{"compound": "Mg2ZnCd3O6", "space_group": "Cm", "method": "HSE06 hybrid DFT", "calculated widest band gap in the vicinity of the Fermi level [eV]": 1.830, "calculated highest occupied to lowest unoccupied eigenvalue gap [eV]": 1.830}
{"compound": "chalcopyrite MgSiAs₂", "space_group": "I4̄2d", "method": "HSE06@PBE", "calculated widest band gap in the vicinity of the Fermi level [eV]": 1.792, "calculated highest occupied to lowest unoccupied eigenvalue gap [eV]": 1.792, "experimental value": "band gap = 1.83 eV"}
{"compound": "zinc blende CdSe", "system": "neutral Se vacancy, supercell size: 32 atoms", "method": "HSE06@PBE", "calculated widest band gap in the vicinity of the Fermi level [eV]": 1.434, "calculated highest occupied to lowest unoccupied eigenvalue gap [eV]": 1.434, "experimental value": "undoped CdSe (sphalerite, F-43m): band gap = 1.7 eV (300 K, direct)"}
{"compound": "SnSSe", "space_group": "R3m", "system": "neutral Se on the Sn site (site 2 of 2), supercell size: 24 atoms", "method": "DFT-LDA", "calculated widest band gap in the vicinity of the Fermi level [eV]": 0.333, "calculated highest occupied to lowest unoccupied eigenvalue gap [eV]": 0.333, "experimental value": "SnSSe (alloy, P-3m1): band gap = 1.59 eV (nanostructure, diffuse reflectance)"}
{"compound": "ordered In₀.₅Ga₀.₅Se", "space_group": "R3m", "system": "neutral In vacancy, supercell size: 28 atoms", "method": "PBE+D4", "remark": "doubtful: the moment doesn't fit the electron count, so bands are partly filled on this k-mesh", "calculated widest band gap in the vicinity of the Fermi level [eV]": 0.384, "calculated highest occupied to lowest unoccupied eigenvalue gap [eV]": 0.000}
{"compound": "ordered Ta₁.₅Nb₀.₅O₅", "space_group": "Pm", "method": "PBE0", "calculated widest band gap in the vicinity of the Fermi level [eV]": 4.178, "calculated highest occupied to lowest unoccupied eigenvalue gap [eV]": 4.178}
{"compound": "WMoSe3Te", "space_group": "P3m1", "system": "Cr substituting for Mo, 1 in 4", "method": "optB88-vdW", "remark": "doubtful", "calculated widest band gap in the vicinity of the Fermi level [eV]": 0.673, "calculated highest occupied to lowest unoccupied eigenvalue gap [eV]": 0.673}
{"compound": "ZrSiC₂", "space_group": "R3m", "system": "neutral O in an interstitial position, supercell size: 28 atoms", "method": "PBE0@PBE", "calculated widest band gap in the vicinity of the Fermi level [eV]": 2.375, "calculated highest occupied to lowest unoccupied eigenvalue gap [eV]": 2.375}
{"compound": "antiperovskite Na₃OCl", "method": "r2SCAN meta-GGA", "calculated widest band gap in the vicinity of the Fermi level [eV]": 2.726, "calculated highest occupied to lowest unoccupied eigenvalue gap [eV]": 2.726}
{"compound": "wurtzstannite Cu₂CdGeS₄", "method": "r2SCAN+rVV10", "calculated widest band gap in the vicinity of the Fermi level [eV]": 0.833, "calculated highest occupied to lowest unoccupied eigenvalue gap [eV]": 0.833, "experimental value": "band gap = 2.05 eV (orthorhombic wurtzite-like, quoted from earlier experiment)"}
{"compound": "Mg₂SnSiN₄", "space_group": "I4̄", "system": "substitutional Ge impurity at the Si site, on 1 of 4 sublattice sites", "method": "HSE06@PBE", "calculated widest band gap in the vicinity of the Fermi level [eV]": 3.137, "calculated highest occupied to lowest unoccupied eigenvalue gap [eV]": 3.137}
{"compound": "half-Heusler TiPtSn", "space_group": "F-43m", "system": "neutral Pt-on-Sn antisite, 24-atom cell", "method": "r2SCAN meta-GGA", "calculated widest band gap in the vicinity of the Fermi level [eV]": 0.440, "calculated highest occupied to lowest unoccupied eigenvalue gap [eV]": 0.000}
{"compound": "CdS", "space_group": "R3m", "system": "substitutional Cu impurity at the Cd site, 1-in-16 doping, with -0.75% equibiaxial strain parallel to (111)", "method": "DFT (PBEsol)", "calculated widest band gap in the vicinity of the Fermi level [eV]": 0.805, "calculated highest occupied to lowest unoccupied eigenvalue gap [eV]": 0.000, "experimental value": "undoped CdS (phase not stated): band gap = 2.5 eV (macroscopic crystal)"}
{"compound": "ordered Mg₀.₅Zn₀.₅O", "space_group": "P3m1", "method": "vdW-DF", "calculated widest band gap in the vicinity of the Fermi level [eV]": 1.957, "calculated highest occupied to lowest unoccupied eigenvalue gap [eV]": 1.957, "experimental value": "Mg0.5Zn0.5O (alloy): band gap = 4.5 eV (film, metastable solid solution)"}
{"compound": "Sc₂InAl₃N₆", "space_group": "Cm", "method": "DFT (PBEsol)", "calculated widest band gap in the vicinity of the Fermi level [eV]": 1.672, "calculated highest occupied to lowest unoccupied eigenvalue gap [eV]": 1.672}
{"compound": "ordered Ge₁.₅Si₁.₅N₄", "space_group": "R3", "system": "neutral O in an interstitial position, supercell size: 28 atoms", "method": "PBE0", "calculated widest band gap in the vicinity of the Fermi level [eV]": 4.754, "calculated highest occupied to lowest unoccupied eigenvalue gap [eV]": 4.754}
{"compound": "SiS2", "system": "sheet", "method": "HSE06@PBE", "calculated widest band gap in the vicinity of the Fermi level [eV]": 2.781, "calculated highest occupied to lowest unoccupied eigenvalue gap [eV]": 2.781}
{"compound": "CdZnW₂O₈", "space_group": "P2", "method": "PBE0@PBE", "calculated widest band gap in the vicinity of the Fermi level [eV]": 5.370, "calculated highest occupied to lowest unoccupied eigenvalue gap [eV]": 5.370}
{"compound": "lithium niobite (LiNbO₂)", "system": "substitutional Ti impurity at the Nb site, x_Ti = 25%", "method": "HSE06 hybrid DFT", "calculated widest band gap in the vicinity of the Fermi level [eV]": 2.265, "calculated highest occupied to lowest unoccupied eigenvalue gap [eV]": 1.001, "net spin magnetisation per cell [Bohr magnetons]": 0.997, "largest atomic spin magnetic moment [Bohr magnetons]": 0.852}
{"compound": "In₃PAs₂", "space_group": "P3m1", "method": "PBE0", "calculated widest band gap in the vicinity of the Fermi level [eV]": 1.097, "calculated highest occupied to lowest unoccupied eigenvalue gap [eV]": 1.097, "experimental value": "In3PAs2 (alloy, F-43m): band gap = 0.7 eV (0 K, transmission edge and photoluminescence)"}
{"compound": "AlSb", "space_group": "F4̄3m", "method": "DFT (PBE)", "calculated widest band gap in the vicinity of the Fermi level [eV]": 1.269, "calculated highest occupied to lowest unoccupied eigenvalue gap [eV]": 1.269, "experimental value": "band gap = 1.6 eV (zincblende, 0 K)"}
{"compound": "ordered Ga₀.₇₅Al₀.₂₅As", "space_group": "P3m1", "system": "neutral Ga vacancy (site 3 of 3), supercell size: 32 atoms", "method": "DFT-LDA", "calculated widest band gap in the vicinity of the Fermi level [eV]": 0.461, "calculated highest occupied to lowest unoccupied eigenvalue gap [eV]": 0.000, "experimental value": "Ga0.75Al0.25As (alloy, F-43m): band gap = 1.81 eV (film, 300 K, direct, reflectivity)"}
{"compound": "Mg₂ZnPAs", "space_group": "P3m1", "method": "HSE06 hybrid DFT", "calculated widest band gap in the vicinity of the Fermi level [eV]": 1.345, "calculated highest occupied to lowest unoccupied eigenvalue gap [eV]": 1.345}
{"compound": "Li4BaSe2I2", "space_group": "P4/mmm", "system": "Cl substituting for Se, 12.5% Cl", "method": "BLYP+D3", "calculated widest band gap in the vicinity of the Fermi level [eV]": 1.942, "calculated highest occupied to lowest unoccupied eigenvalue gap [eV]": 0.000}
{"compound": "rhombohedral Ba₂BiTaO₆", "system": "substitutional Ag impurity at the Ba site, on 1 of 6 sublattice sites", "method": "HSE06 hybrid DFT", "calculated widest band gap in the vicinity of the Fermi level [eV]": 3.000, "calculated highest occupied to lowest unoccupied eigenvalue gap [eV]": 0.000, "net spin magnetisation per cell [Bohr magnetons]": 0.998, "largest atomic spin magnetic moment [Bohr magnetons]": 0.082, "experimental value": "Ba2BiTaO6 (R-3): band gap = 3.2 eV (film, 40 nm, optical absorption)"}
{"compound": "2H-MoS2", "space_group": "P63/mmc", "method": "HSEsol", "remark": "doubtful: the step to a band edge, which was taken from another method's bands, may not hold here", "calculated widest band gap in the vicinity of the Fermi level [eV]": 1.306, "calculated highest occupied to lowest unoccupied eigenvalue gap [eV]": 1.306}
{"compound": "Si2GeN4", "space_group": "P1", "system": "neutral N vacancy (site 9 of 16), 28-atom cell", "method": "DFT (PBE)", "remark": "doubtful", "calculated widest band gap in the vicinity of the Fermi level [eV]": 0.945}
{"compound": "ordered Mg₀.₈Cd₀.₂Se", "space_group": "Cm", "method": "DFT (PBE)", "calculated widest band gap in the vicinity of the Fermi level [eV]": 1.634, "calculated highest occupied to lowest unoccupied eigenvalue gap [eV]": 1.634}
{"compound": "In2Ga2S3Se", "space_group": "P3m1", "system": "Br substituting for S (site 3 of 3), 1 in 12", "method": "HSE06 hybrid DFT", "calculated widest band gap in the vicinity of the Fermi level [eV]": 1.338, "calculated highest occupied to lowest unoccupied eigenvalue gap [eV]": 0.000}
{"compound": "Al₃As₂Sb", "space_group": "P3m1", "system": "substitutional P impurity at the Sb site, on 1 of 4 sublattice sites", "method": "DFT (PBEsol)", "calculated widest band gap in the vicinity of the Fermi level [eV]": 0.819, "calculated highest occupied to lowest unoccupied eigenvalue gap [eV]": 0.819}
{"compound": "HfS2", "system": "sheet", "method": "DFT (PBEsol)", "calculated widest band gap in the vicinity of the Fermi level [eV]": 0.980, "calculated highest occupied to lowest unoccupied eigenvalue gap [eV]": 0.980}
{"compound": "NaIO₂F₂", "space_group": "Cmcm", "system": "substitutional Cd impurity at the Na site, on 1 of 4 sublattice sites", "method": "DFT (PBEsol)", "calculated widest band gap in the vicinity of the Fermi level [eV]": 2.605, "calculated highest occupied to lowest unoccupied eigenvalue gap [eV]": 0.000}